DFT results

## Ga4AsSb3 (Fmm2)
PBE results
E_f: -0.19 eV atom⁻¹

## HfSeTe, 2D sheet, +6% biaxial strain in its plane
PET-OMat-S (machine-learned potential) results
E(ε) − E(0): 60.83 meV per atom
mean in-plane 2D stress (positive = tensile): 3.289 N/m

## CdSrSi3 (I4mm)
PBE results
remark: doubtful
c-axis length: 10.04 Å

## Li3BIn (Pm-3m)
PBE results
bulk modulus K: 28 GPa

## TlSbO3 (R-3)
PBE results
ρ: 6.137 g/cm^3
average nearest-neighbour interatomic distance: 2.136 Å
a-axis lattice constant: 5.406 Å
c-axis length: 24.00 Å
average of the 3 shortest interatomic distances from the Tl site: 2.570 Å
measured: a = 5.315, c = 21.514 Å (powder, X-ray diffraction)

## InN (F-43m), -1.6% biaxial strain in the (001) plane
PET-MAD-S 1.6 (machine-learned potential) results
E(ε) − E(0): 3.230 meV per atom
average in-plane normal stress (+ tensile, − compressive): -2.169 GPa

## AgGaSeTe (P4mm)
PET-OMat-S (machine-learned potential) results
volume: 23.5 Å^3/atom

## iron monoxide (Fm-3m), started as rocksalt
CHGNet 0.3.0 (machine-learned potential) results
volume: 10.6 Å^3/atom
measured: volume 10.12 Å³/atom (298 K, diffraction)

## Mo2Zr2C3Si (P63mc), +1.5% uniaxial strain along [1-100]
r²SCAN results
density of states within about 0.4 eV of the Fermi energy: 0.360 states/eV per atom
E(ε) − E(0): 2.688 meV per atom
longitudinal stress in uniaxial tension (+) or compression (−): 4.359 GPa

## Al2Cu2Co (R3m)
PET-OMat-S (machine-learned potential) results
lowest zone-centre optic mode frequency (negative when imaginary): 83.61 cm⁻¹

## α-quartz silicon(IV) oxide
BLYP results
E − E(C2221): 15.53 meV per atom

## Ge2Bi2Te5 (Cm)
optB88-vdW results
lowest zone-centre optic mode frequency (negative when imaginary): -56.95 cm⁻¹